First-principles data

We ran DFT (PBE) on CdZn$_4$SSe$_4$ (Imm2) and found that its lattice constant a is 4.081 Å, its b is 20.35 Å, its c lattice constant is 5.787 Å, its density is 4.989 g/cm³, its average nearest-neighbor distance is 2.454 Å and its separation of the closest pair of atoms is 2.360 Å.

We ran DFT (PBE) on CsCl-type SiCo (Pm-3m) and found that its lattice constant a is 2.785 Å, its density is 6.691 g/cm³, its average nearest-neighbor distance is 2.412 Å and its separation of the closest pair of atoms is 2.412 Å. Measurements on SiCo (P213) find a density of 6.56 g/cm³ (300 K).

We ran DFT (PBEsol) on S substituting for Cl (4-fold site) in Sc2PCl3 (P4/mmm) (16.7% S) and found that its lattice constant a is 5.171 Å, its c lattice constant is 4.933 Å, its average nearest-neighbor distance at the 4-coordinate dopant site is 2.511 Å and its lattice volume change on a per-atom basis is 0.194 %.

When the Mg$_{Ti}$ defect (site 2 of 2) in Ti$_3$MoSi$_8$ (C2) (1 in 15) is calculated with DFT (PBE), the lattice constant a is 7.991 Å, the b is 13.56 Å, the c lattice constant is 3.555 Å, the average nearest-neighbor distance at the 10-coordinate dopant site is 2.717 Å and the lattice volume change on a per-atom basis is 0.782 %.

We ran DFT (PBEsol) on FeB-type TiSi (Pnma) and found that its lattice constant a is 6.452 Å, its b is 3.623 Å, its c lattice constant is 4.964 Å, its density is 4.348 g/cm³, its average nearest-neighbor distance is 2.468 Å and its separation of the closest pair of atoms is 2.391 Å. Experimentally, TiSi (Pnma) has a = 6.55, b = 3.64, c = 4.99 Å (published cell of synthetic TiSi, on the paper's own axes) and a density of 4.21 g/cm³ (X-ray).

We ran DFT (r2SCAN) on Sc$_3$YAl$_2$N$_6$ (Cm) and found that its lattice constant a is 11.70 Å, its b is 3.469 Å, its c lattice constant is 7.884 Å and its β (conventional cell) is 96.25 degrees.

We ran DFT (PBE) on AgInTe$_2$ (R3m) and found that its lattice constant a is 4.662 Å and its c lattice constant is 22.46 Å.

When the Cl$_{O}$ defect (site 3 of 3) in GeSn$_3$O$_8$ (Immm) (1 in 16) is calculated with DFT (r2SCAN), the lattice constant a is 6.343 Å, the b is 7.019 Å, the c lattice constant is 6.649 Å, the average nearest-neighbor distance at the 3-coordinate dopant site is 2.399 Å and the lattice volume change on a per-atom basis is 7.840 %.